* RuO2 (P42/mnm, no. 136), +1.2% (001) biaxial strain: GFN1-xTB (tight binding) mean atomic volume 10.7 Å^3/atom [experiment: unstrained RuO2 (P42/mnm): volume 10.46 Å³/atom (diffraction)]
* ScInGaN3 (C2/m, no. 12): LDA mean atomic volume 10.9 Å^3/atom
* Bi2FeInO6 (R3): PBE mean atomic volume 14.0 Å^3/atom
* Pt3NiAl4 (R3, no. 146), +0.5% (0001) biaxial strain: EAM (force field) mean atomic volume 14.9 Å^3/atom
* Ti (Fm-3m, no. 225): r2SCAN mean atomic volume 17.3 Å^3/atom [experiment: Ti (P63/mmc): volume 17.64 Å³/atom (diffraction)]
* Ti2NbVSi8 (C222): PBE mean atomic volume 14.0 Å^3/atom
* 4H-ZnS (P63mc, no. 186), starting from the P63mc structure: PBEsol mean atomic volume 19.1 Å^3/atom [experiment: volume 19.81 Å³/atom (4-layer polytype, diffraction)]
* La4B2N5 (C2/m, no. 12): PET-OMat-S (machine-learned potential) mean atomic volume 15.0 Å^3/atom
* Cd2SeS (Ima2): PBE mean atomic volume 27.9 Å^3/atom
* AgSn3 (Pm-3m, no. 221): PET-MAD-S 1.6 (machine-learned potential) mean atomic volume 24.4 Å^3/atom
* Zn4GeSi3N8 (P-4, no. 81), +1.6% (110) biaxial strain: LDA mean atomic volume 10.5 Å^3/atom
* CsTlF3 (Fm-3m, no. 225): PBE mean atomic volume 23.1 Å^3/atom
* NiCu (Cmmm, no. 65): WC mean atomic volume 10.8 Å^3/atom
* Li2O (Pn-3m, no. 224): MACE-MPA-0 (machine-learned potential) mean atomic volume 12.7 Å^3/atom [experiment: Li2O (Fm-3m): volume 8.19 Å³/atom (diffraction)]
* C49 TiSi2 (Cmcm, no. 63): MACE-MPA-0 (machine-learned potential) mean atomic volume 14.3 Å^3/atom [experiment: TiSi2 (Fddd): volume 14.14 Å³/atom (diffraction)]
* BaSrTi2O6 (P4/mmm, no. 123): MACE-MPA-0 (machine-learned potential) mean atomic volume 12.7 Å^3/atom
* W2TeS6O3 (Cmmm, no. 65): PBEsol mean atomic volume 22.4 Å^3/atom
* Al4NPAs2 (R3m, no. 160): r2SCAN mean atomic volume 18.9 Å^3/atom
* Ge3Si (R3m): PET-OMat-S (machine-learned potential) mean atomic volume 22.9 Å^3/atom
* VTaO4 (Cmmm, no. 65), -0.5% (100) biaxial strain: PET-OMat-S (machine-learned potential) mean atomic volume 11.4 Å^3/atom
* rhombohedral Sb (R-3m, no. 166): PET-OMAD-S (machine-learned potential) mean atomic volume 29.8 Å^3/atom [experiment: volume 30.20 Å³/atom (diffraction)]
* PbSnO3 (P4mm, no. 99): LDA mean atomic volume 13.7 Å^3/atom [experiment: PbSnO3 (Fd-3m): volume 15.39 Å³/atom (diffraction)]
* GeSi5 (P31m): PET-OMat-S (machine-learned potential) mean atomic volume 20.9 Å^3/atom
* Fe9CoPtPd (Pm, no. 6), +1.6% [001] uniaxial strain: EAM (force field) mean atomic volume 11.8 Å^3/atom